{"compound": "hcp Pb", "space_group": "P63/mmc", "system": "started as C2/m", "method": "PET-OMAD-S (machine-learned potential)", "mean atomic volume [Å3/atom]": 30.0, "experiment": "volume = 29.31 Å³/atom (diffraction)"}
{"compound": "rock-salt TiN", "space_group": "Fm-3m", "system": "+1% biaxial strain in the (111) plane", "method": "PET-MAD-S 1.6 (machine-learned potential)", "mean atomic volume [Å3/atom]": 9.7, "experiment": "unstrained TiN (Fm-3m): volume = 9.49 Å³/atom (diffraction)"}
{"compound": "orthorhombic magnesium silicon nitride", "space_group": "Pna21", "system": "biaxially strained by -0.8% in the (001) plane", "method": "DFT-PBEsol", "mean atomic volume [Å3/atom]": 10.5}
{"compound": "BaSnPbO3", "space_group": "Cc", "method": "DFT-PBEsol", "mean atomic volume [Å3/atom]": 20.9}
{"compound": "orthorhombic NbAu4", "space_group": "Fmmm", "method": "SevenNet-0 (machine-learned potential)", "remark": "doubtful: it relaxed to a cell whose proportions differ from the given one's by over 8%", "mean atomic volume [Å3/atom]": 18.2}
{"compound": "tetragonal Li3PS4 (lithium thiophosphate)", "space_group": "I-42m", "method": "DFT-PBEsol", "mean atomic volume [Å3/atom]": 19.1}
{"compound": "L12 TiCo3", "space_group": "Pm-3m", "system": "-2.4% biaxial strain in the (110) plane", "method": "DFT-r2SCAN", "remark": "doubtful", "mean atomic volume [Å3/atom]": 11.2, "experiment": "unstrained TiCo3 (Pm-3m): volume = 11.38 Å³/atom (diffraction)"}
{"compound": "tetragonal ordered Sc0.25In0.25Al0.5N", "space_group": "P-4m2", "system": "biaxially strained by +1.6% in the (001) plane", "method": "SCAN", "mean atomic volume [Å3/atom]": 12.7}
{"compound": "monoclinic AgRbBi2S4", "space_group": "C2", "method": "AM05", "mean atomic volume [Å3/atom]": 29.4}
{"compound": "Sr2Li2HfSe5", "space_group": "C2/m", "method": "DFT-HSE06", "mean atomic volume [Å3/atom]": 24.5}
{"compound": "monoclinic Ag2Li2ZrO4", "space_group": "C2/m", "method": "DFT-r2SCAN", "mean atomic volume [Å3/atom]": 12.5}
{"compound": "LiInSe2", "space_group": "P-4m2", "method": "DFT-HSE06", "mean atomic volume [Å3/atom]": 26.1}
{"compound": "orthorhombic LiZnAs (lithium zinc arsenide)", "space_group": "Cmc21", "method": "MACE-MPA-0+D3(BJ) (machine-learned potential)", "mean atomic volume [Å3/atom]": 16.3}
{"compound": "monoclinic CaSn2O5", "space_group": "C2/c", "method": "r2SCAN+D3(BJ)-ATM", "mean atomic volume [Å3/atom]": 13.9}
{"compound": "hexagonal TaAs2 (tantalum diarsenide)", "space_group": "P6422", "method": "DFT-HSE06", "mean atomic volume [Å3/atom]": 16.5}
{"compound": "BaSrTiNbO6", "space_group": "F-43m", "method": "DFT-PBEsol", "mean atomic volume [Å3/atom]": 12.7}
{"compound": "Ti4PAsBiSb", "space_group": "P2/m", "system": "+1.5% biaxial strain in the (001) plane", "method": "DFT-PBEsol", "mean atomic volume [Å3/atom]": 18.9}
{"compound": "Te4Sb3AsBr4", "space_group": "Cm", "method": "r2SCAN+D3(BJ)", "mean atomic volume [Å3/atom]": 32.8}
{"compound": "monoclinic ordered K0.25Na0.25Li0.5BeP", "space_group": "C2/m", "method": "PET-OMAD-S (machine-learned potential)", "mean atomic volume [Å3/atom]": 16.0}
{"compound": "hexagonal MnGaO3", "space_group": "P63/mmc", "method": "DFT-HSE06", "mean atomic volume [Å3/atom]": 10.4}
{"compound": "Ru2Al3", "space_group": "I4/mmm", "system": "-4.5% biaxial strain in the (110) plane", "method": "OFR2", "mean atomic volume [Å3/atom]": 12.6}
{"compound": "tetragonal CaZn2GaSi", "space_group": "I4mm", "method": "PBEsol+D3(BJ)+U", "mean atomic volume [Å3/atom]": 17.1}
{"compound": "orthorhombic CdSiPBi", "space_group": "I212121", "method": "PET-OMat-S (machine-learned potential)", "mean atomic volume [Å3/atom]": 27.6}
{"compound": "tetragonal ordered AgGa0.5Al0.5O2", "space_group": "I-4", "method": "DFT (LDA)", "mean atomic volume [Å3/atom]": 12.5}
{"compound": "ZrV2Mo3", "space_group": "P2/m", "method": "SevenNet-0 (machine-learned potential)", "mean atomic volume [Å3/atom]": 16.1}
{"compound": "orthorhombic Ba2Sb2O7", "space_group": "Imma", "method": "DFT-HSE06", "mean atomic volume [Å3/atom]": 14.7}
{"compound": "triclinic BaB2SiSe6", "space_group": "P1", "method": "DFT-r2SCAN", "mean atomic volume [Å3/atom]": 22.8}
{"compound": "monoclinic CaAgO2", "space_group": "C2/m", "method": "DFT-PBEsol", "mean atomic volume [Å3/atom]": 13.1}
{"compound": "monoclinic ordered CrIn0.5Ga0.5O3", "space_group": "Pm", "method": "BEEF-vdW", "remark": "doubtful: the cells may differ in a second way, such as a distortion that only some of them made, so their differences needn't come from the stated change", "mean atomic volume [Å3/atom]": 11.4}
{"compound": "cubic Hf3GeO8", "space_group": "P-43m", "method": "r2SCAN-L", "mean atomic volume [Å3/atom]": 10.6}
{"compound": "rocksalt niobium carbide", "space_group": "Fm-3m", "method": "BLYP", "mean atomic volume [Å3/atom]": 11.7, "experiment": "volume = 11.16 Å³/atom (diffraction)"}
{"compound": "rhombohedral YAuO2", "space_group": "R-3m", "method": "DFT-HSE06", "mean atomic volume [Å3/atom]": 16.5}